First-principles data

We ran PBE+D3(BJ) on B2NP in P-6m2 (under 1.5 GPa) and found that its change in volume is -4.413 %.
We ran DFT-r2SCAN on AuCuO2 in R-3m and found that its volume is 14 Å³ per atom.
We ran DFT-PBE on Pb2ZrSnO6 in R3m ((0001) in-plane biaxial strain of +0.8%) and found that its mean electron mass is 0.35 electron masses.
We ran DFT-r2SCAN on Pd3Ni5Ge2Si2 in P3m1 and found that its theoretical band gap is 0.0 eV.
When KSbO3 in Pnma is calculated with r2SCAN+D3(BJ), the theoretical smallest direct gap is 0.255 eV.
When TaNb2WC2 in P3m1 (ordered P3m1 structure with 40% unlike-atom pairs) is calculated with DFT-PBE, the lattice constant a is 3.114 Å, the lattice constant c is 9.756 Å, the density is 11.64 g/cm³ and the mean distance to the nearest neighbour is 2.170 Å.
When BePbSSe in R3m is calculated with AM05 (remark: doubtful: it relaxed to a cell whose proportions differ from the given one's by over 8%), the energy of formation is -0.4 eV per atom.
When GaAlSb2 in R3m is calculated with DFT-PBE, the volume is 30 Å³ per atom.
When an ultrathin sheet of Sr2CuO2I2 (both in-plane lattice constants changed by -1%) is calculated with DFT-PBEsol, the work function is 6.3 eV.
We ran PET-MAD-S 1.6 (machine-learned potential) on TiNbAl6 in Cmmm and found that its lowest optical phonon at the zone centre (negative if imaginary) is 148.5 cm⁻¹.
We ran rVV10 on cubic PbHfO3 and found that its volume is 14 Å³ per atom. Measurements on PbHfO3 (Pbam) find a volume of 14.12 Å³/atom (diffraction).
When InGaScAs3 in P3m1 is calculated with DFT-PBE, the energy of formation is -0.4 eV per atom.
When HfTi2N2O in I4mm ((001) in-plane biaxial strain of -4.5%) is calculated with PET-OMat-S (machine-learned potential), the volume is 10 Å³ per atom.
When ZnAl2P2I2 in Fmm2 (ordered C2 structure with 100% unlike-atom pairs) is calculated with PET-MAD-S 1.6 (machine-learned potential), the energy relative to the C2 order with 50% unlike pairs is -18.56 meV/atom.
When W4Ti in R-3m is calculated with EAM (force field), the bulk modulus is 239 GPa.
We ran DFT (LDA) on Li2O in Pn-3m and found that its theoretical band gap is 2.6 eV. Experiment gives Li2O (Fm-3m) a band gap of 8.0 eV.
We ran PBE+D3 on MgZnSn2O6 in R3 ((0001) in-plane biaxial strain of +2.4%) and found that its theoretical band gap is 1.4 eV.
We ran DFT (LDA) on GaSbSeTe2 in R3m and found that its volume is 27 Å³ per atom.
When SnSi3O8 in P3 is calculated with DFT-PBEsol, the mean electron mass is 0.73 electron masses.
We ran PET-OMat-S (machine-learned potential) on rhombohedral GeTe ((11-20) in-plane biaxial strain of -1.6%) (remark: without LO-TO splitting) and found that its top optical phonon is 142 cm⁻¹. In experiments on unstrained GeTe (rhombohedral, R3m), the highest zone-centre phonon is 122 cm⁻¹ (A1 mode, Raman).
When Sr2NbRuO6 in P4/mbm is calculated with DFT-r2SCAN (remark: doubtful: it includes the strain energy of another functional's geometry), the energy relative to the I4/m order is 20.49 meV/atom.
We ran r2SCAN+rVV10 on CdPbPCl in P3m1 and found that its density of states within about 0.2 eV of the Fermi level is 0.238 states/eV per atom.
We ran DFT (LDA) on halite (NaCl) and found that its bulk modulus is 32 GPa. Measurements on it find a bulk modulus of 24 GPa (NaCl structure, 298 K, adiabatic).
We ran DFT-PBEsol on γ-Sn3N4 (under 6 GPa) and found that its theoretical smallest direct gap is 0.764 eV. In the lab, Sn3N4 (Fd-3m) at ambient pressure shows a band gap of 1.6 eV (powder, soft X-ray absorption and emission spectroscopy).